Computed values

We ran DFT-LDA on TiPd3Zn2 (#123) and found that its density of states within about 0.2 eV of the Fermi level is 0.600 states/eV per atom and its largest spin moment on one atom is 0.000 μB.

When Sr2Ba3CdPb2Te8 (#12) is calculated with DFT-LDA (remark: doubtful: it includes the strain energy of another functional's geometry), the energy of mixing from SrBa2PbTe4 and SrCd2PbTe4 in the P2/m structure is 45.85 meV/atom.

When Ag6BiSbS4Se4 (P1) is calculated with PET-MAD-S 1.6 (machine-learned potential), the transverse speed of sound in a polycrystal is 1.256 km/s and the elastic Debye temperature is 142.4 K.

We ran DFT (PBEsol) on CsKAl2Te4 (C2) and found that its mean electron mass is 0.80 electron masses.

When Au7Ag5 (C2/m) is calculated with r2SCAN meta-GGA, the shortest distance between two atoms is 2.889 Å.

We ran r2SCAN meta-GGA on a neutral Nb-site vacancy (VNb) (site 1 of 2) in Ta5Nb3C8 (#123) (calculated in a cell of 32 atoms) and found that its density of states within about 0.4 eV of the Fermi level is 0.311 states/eV per atom.

When MgZn3S4 (#8) is calculated with HISS, the computed smallest direct gap is 4.057 eV. Measurements on Zn0.75Mg0.25S (alloy, P63mc) find a band gap of 3.95 eV (film, 300 K, optical transmission).

We ran HSEsol on Ag replacing Ni (AgNi) in Ir2CoNiAl4 (#123) (1 of 4 replaced) and found that its density of states within about 0.4 eV of the Fermi level is 0.205 states/eV per atom, its spin polarisation near the Fermi level is 30.02 %, its net spin moment of the cell is 4.33 μB and its largest spin moment on one atom is 1.418 μB.

We ran AM05 on Sn substituting for Ge in Zr4Co7Ge6 (Im-3m) (1 in 12) (remark: doubtful: it includes the strain energy of another functional's geometry) and found that its substitution energy is 1.16 eV.

We ran PET-OMat-S (machine-learned potential) on Ru replacing Ta (RuTa) in 2H-TaSe2 (#194) (1 of 8 replaced) (remark: doubtful: it includes the strain energy of another functional's geometry) and found that its substitution energy is 0.69 eV.

When a neutral Zr-on-Al antisite in Zr3Au2Al (I41/amd) (48-atom cell, from the pure elements) is calculated with r2SCAN meta-GGA, the defect formation energy is 1.64 eV.

When Y4NiPd3Si2 (#8) is calculated with r2SCAN meta-GGA, the volume is 19.5 Å³ per atom.